DFT results

Compound, Symmetry, System, Functional, Remark, Result, observed
orthorhombic tridymite (SiO2), "C2221, no. 20", uniaxially strained by -1.5% along [010], GLLB-SC, doubtful, harmonic mean of the directional hole effective masses 2.516 m₀, -
AgK5S3, "P-62m, no. 189", -, LDA, doubtful, harmonic mean of the directional hole effective masses 3.625 m₀, -
ordered Sn0.25Ge0.5Si0.25O2, "Imm2, no. 44", P = 4 GPa, r²SCAN, -, harmonic mean of the directional hole effective masses 1.315 m₀, -
MgCd2SnO4, Amm2, +2% uniaxial strain along [010], optB86b-vdW, -, harmonic mean of the directional hole effective masses 0.709 m₀, -
ordered Ga0.75Al0.25As, "Pm, no. 6", +2% isotropic strain within the (001) plane, GGA-PBEsol, -, harmonic mean of the directional hole effective masses 0.089 m₀; direction-averaged in-plane stress σip (positive for tension) 3.027 GPa, -
ordered Sn0.5Si0.5O2, "C2221, no. 20", -, GGA-PBE, -, "harmonic mean of the directional hole effective masses 4.090 m₀; isotropic shear modulus μ (Hill approximation) 17.27 GPa; VRH Young's modulus 36.35 GPa; speed of sound (longitudinal, polycrystalline) 3.307 km/s; polycrystalline transverse sound velocity 2.273 km/s", -
BiCuSeO, P4/nmm, -1% biaxial strain in the (110) plane, GGA-PBEsol, doubtful: the gap is so narrow that the bands may be inverted, harmonic mean of the directional hole effective masses 0.413 m₀, unstrained BiCuSeO (P4/nmm): hole mass 0.6 m_e (powder)
natroxalate (NaCO2), -, uniaxially strained by -0.5% along [010], GGA-PBEsol, doubtful, harmonic mean of the directional hole effective masses 5.635 m₀, -
Hf2YLaO7, "Imma, no. 74", "under biaxial strain of +1% in the (100) plane, other dimensions fixed", GGA-PBEsol, -, harmonic mean of the directional hole effective masses 0.728 m₀; direction-averaged in-plane stress σip (positive for tension) 4.146 GPa, -
ZrSiC2, "P3m1, no. 156", -, LDA, -, harmonic mean of the directional hole effective masses 1.133 m₀, -
TiSiC2, "P3m1, no. 156", -, GGA-PBEsol, -, harmonic mean of the directional hole effective masses 1.577 m₀, -
ReTlS4, "I41/amd, no. 141", P = 3 GPa, WC, -, harmonic mean of the directional hole effective masses 0.527 m₀, -
ordered Sc0.8In0.2N, "C2/m, no. 12", -, GGA-PBEsol, -, harmonic mean of the directional hole effective masses 0.499 m₀, -
ordered InTe0.125Se0.125S0.75, "Cm, no. 8", -, r²SCAN, -, harmonic mean of the directional hole effective masses 0.862 m₀, -
ordered Sn0.25Si0.75, "P3, no. 143", -, GGA-PBEsol, doubtful: the gap is so narrow that the bands may be inverted, harmonic mean of the directional hole effective masses 0.186 m₀, -
Pb3ZrTi2O9, Pm, -1.5% uniaxial strain along [010], GGA-PBEsol, doubtful, harmonic mean of the directional hole effective masses 0.517 m₀, -
GeSiAs2O, "Cc, no. 9", -1.2% isotropic strain within the (100) plane, LDA, -, harmonic mean of the directional hole effective masses 0.462 m₀, -
Ga2CdS4, "Fd-3m, no. 227", using the CdAl2S4 cell parameters, GGA-PBEsol, -, harmonic mean of the directional hole effective masses 0.654 m₀, "unstrained Ga2CdS4 (I-4): hole mass 0.59 m_e (single crystal, 10 K, analysis of measured exciton spectra)"
Lu4ZrO4Se4, C2/m, -, GGA-PBE, -, harmonic mean of the directional hole effective masses 0.439 m₀, -
anti-Ruddlesden–Popper Ca4As2O, I4/mmm, "+2% uniaxial strain along [001], other dimensions held", GGA-PBE, -, harmonic mean of the directional hole effective masses 0.316 m₀, -
cubic Cs3Sb, "Fm-3m, no. 225", uniaxially strained by +1.2% along [110], GGA-PBE, doubtful, harmonic mean of the directional hole effective masses 0.665 m₀, -
HfSiO4, "F-43m, no. 216", -1% isotropic strain within the (111) plane, GGA-PBEsol, doubtful, harmonic mean of the directional hole effective masses 1.831 m₀, -
GeSiO4, Cmmm, +2% uniaxial strain along [100], r²SCAN, -, "harmonic mean of the directional hole effective masses 1.304 m₀; strain energy per atom 4.914 meV per atom; uniaxial stress (+ tensile, − compressive) 9.574 GPa", -
ordered Al0.5In0.5GaZnO4, "Pm, no. 6", -, LDA, doubtful, harmonic mean of the directional hole effective masses 1.124 m₀, -